DFT results

AuSn2Bi3 (Cc) by r2SCAN+rVV10 → formation enthalpy 0.15 eV per atom
tetragonal Sc$_{2}$PtO$_{2}$ (scandium platinum oxide) (I4/mmm, #139) by HSE (remark: doubtful: it includes the strain energy of another functional's geometry) → formation enthalpy -2.67 eV per atom
orthorhombic MnCrB$_{2}$ (manganese chromium boride) (Amm2, #38) by HSE → formation enthalpy -0.12 eV per atom
monoclinic PtNiGeO$_{6}$ (Cm, #8) by rVV10 → formation enthalpy -1.01 eV per atom
rhombohedral strontium carbonate (R3m, #160) by revTPSS → formation enthalpy -2.26 eV per atom; vs measured: SrCO3 (Pnma): formation enthalpy = -1220.1 kJ/mol (298 K)
ZrMoS4 (Cm) by r²SCAN (remark: doubtful: it includes the strain energy of another functional's geometry) → formation enthalpy -1.17 eV per atom
rhombohedral intermetallic BaIr$_{2}$Ni (R$\bar{3}$m, #166) by GGA-PBEsol → formation enthalpy -0.06 eV per atom
monoclinic AgSrI$_{2}$Br (C2, #5) by GGA-PBEsol → formation enthalpy -1.33 eV per atom
tetragonal intermetallic Zr$_{5}$Co$_{4}$Cu (P4/mmm, #123) by GGA-PBEsol → formation enthalpy -0.27 eV per atom
rhombohedral Zn$_{4}$HgS$_{2}$Te$_{3}$ (R3m, #160) by r²SCAN → formation enthalpy -0.55 eV per atom
tetragonal intermetallic Sc$_{3}$ZnAl$_{2}$ (P4/mmm, #123) by MACE-MPA-0 (machine-learned potential) → formation enthalpy -0.43 eV per atom
orthorhombic intermetallic AuMg$_{3}$Zn$_{2}$ (Amm2, #38) by r²SCAN → formation enthalpy -0.24 eV per atom
cubic NaScOsH$_{6}$ (sodium scandium osmium hydride) (F$\bar{4}$3m, #216) by RPA@r2SCAN → formation enthalpy -0.41 eV per atom
tetragonal yttrium oxide fluoride by r²SCAN → formation enthalpy -4.21 eV per atom; vs measured: YOF (R-3m): formation enthalpy = -1235 kJ/mol (powder, 298 K, oxide melt drop solution calorimetry)
chalcopyrite cadmium silicon diarsenide by GGA-PBEsol → formation enthalpy -0.10 eV per atom; vs measured: formation enthalpy = -74.5 kJ/mol
Pt3Se4Te2 (P-3m1) by vdW-DF2 → formation enthalpy -0.32 eV per atom
rhombohedral HgPb$_{3}$STe$_{3}$ (R3m, #160) by r²SCAN → formation enthalpy -0.40 eV per atom
rhombohedral GaInPSb (R3m, #160) by WC (remark: doubtful: it includes the strain energy of another functional's geometry) → formation enthalpy -0.05 eV per atom
rhombohedral BaIn$_{2}$PbO$_{6}$ (barium indium lead oxide) (R$\bar{3}$, #148) by AM05 (remark: doubtful: it includes the strain energy of another functional's geometry) → formation enthalpy -1.57 eV per atom
tetragonal YHfNb$_{2}$Ge$_{2}$ (yttrium hafnium niobium germanide) (P4mm, #99) by HSE → formation enthalpy -0.71 eV per atom
Ti3Mo2Ni (P4/mmm) by HSE → formation enthalpy -0.13 eV per atom
Mg2Cd4SeSTe4 (Cm) by r²SCAN → formation enthalpy -0.82 eV per atom
monoclinic SnSc$_{2}$Se$_{3}$S (Cm, #8) by PET-OMat-S (machine-learned potential) → formation enthalpy -1.36 eV per atom
rhombohedral Zn$_{7}$S$_{4}$Te$_{3}$ (R3m, #160) by r²SCAN → formation enthalpy -0.73 eV per atom
monoclinic Hg$_{3}$PI$_{3}$ (Pm, #6) by GGA-PBEsol → formation enthalpy -0.32 eV per atom
CaSiN2 (Cmce) by LAK (remark: doubtful: it includes the strain energy of another functional's geometry) → formation enthalpy -1.35 eV per atom
trigonal Zn$_{3}$Mg$_{3}$Se$_{4}$Te$_{2}$ (P3m1, #156) by AM05 (remark: doubtful: it includes the strain energy of another functional's geometry) → formation enthalpy -0.82 eV per atom
BaCaSbBr (R-3m) by r²SCAN → formation enthalpy -1.80 eV per atom
orthorhombic SrAl$_{2}$Se$_{4}$ (strontium aluminum selenide) (Cccm, #66) by r²SCAN → formation enthalpy -1.48 eV per atom
Sc3Se2S2 (C2/m) by AM05 (remark: doubtful: it includes the strain energy of another functional's geometry) → formation enthalpy -1.82 eV per atom
monoclinic ordered MgAs$_{0.5}$P$_{1.5}$ (C2, #5) by TPSS → formation enthalpy -0.42 eV per atom
triclinic SnB$_{2}$ZrS$_{3}$O$_{3}$ (P1, #1) by HSE → formation enthalpy -1.66 eV per atom